Simulation summary

| Formula | Space group | expt. | Method | Remark | Calculated energy gap [eV] |
|---|---|---|---|---|---|
| cubic Sn16CdCu12Ca3O48 | No. 202 | - | hybrid DFT (HSE06) | - | 3.11 |
| CaZn2O3 | Immm | - | hybrid DFT (HSE06) | - | 2.95 |
| rhombohedral GaCdAsS | No. 160 | - | DD-r²SCANH with spin-orbit coupling | - | 1.56 |
| orthorhombic CuLaSrS3 | No. 63 | CuLaSrS3 (alloy, Pnma): band gap 1.86 eV (diffuse reflectance) | DD-RSH-CAM with spin-orbit coupling | - | 2.79 |
| monoclinic Bi8K2Se13 | No. 12 | Bi8K2Se13 (phase not stated): band gap 0.76 eV | hybrid DFT (HSE06) | - | 1.30 |
| trigonal Zn2CaAs2 | No. 164 | - | HSE06+D3 | - | 1.28 |
| 8H-ZnS | - | band gap 3.83 eV (8H) | hybrid DFT (HSE06) | - | 3.44 |
| monoclinic NiPSe3 | No. 12 | optical gap 1.2 eV | hybrid DFT (HSE06) | - | 2.42 |
| orthorhombic SnCaSr | No. 62 | - | hybrid DFT (HSE06) | - | 0.68 |
| orthorhombic ZnMg2Te3 | No. 36 | - | hybrid DFT (HSE06) | - | 3.02 |
| triclinic InDy6Pr17O36 | No. 1 | - | hybrid DFT (HSE06) | 4f levels left out | 4.97 |
| monoclinic Co5O8 | No. 12 | - | DFT (r2SCAN) | - | 0.00 |
| trigonal MoBa24Te15O72 | No. 156 | - | hybrid DFT (HSE06) | - | 4.48 |
| triclinic ordered ZrGe0.125Si0.875 | No. 2 | - | DFT (r2SCAN) | - | 0.00 |
| tetragonal ordered PbHf0.5Ti0.5O3 | No. 107 | - | hybrid DFT (HSE06) | - | 3.41 |
| orthorhombic PtSr2Ge | No. 63 | - | r²SCAN+rVV10 | - | 0.00 |
| sarabauite CaSb10O10S6 | - | - | hybrid DFT (HSE06) | - | 2.54 |
| orthorhombic CoTaB | No. 59 | - | DFT (r2SCAN) | - | 0.00 |
| AgCdGaTe3 | I-42d | - | r²SCAN+rVV10 | - | 0.73 |
| orthorhombic InZnAgSe3 | No. 20 | - | hybrid DFT (HSE06) | - | 1.21 |
| KZn4SbO7 | P63mc | - | hybrid DFT (HSE06) | - | 2.88 |
| YTa3O9 | P21/m | - | DFT (LDA) | - | 3.46 |
| AlGeTe | R-3m | - | evGW0 | - | 1.49 |
| monoclinic W2YLiO8 | No. 13 | - | DD-r²SCANH with spin-orbit coupling | - | 6.13 |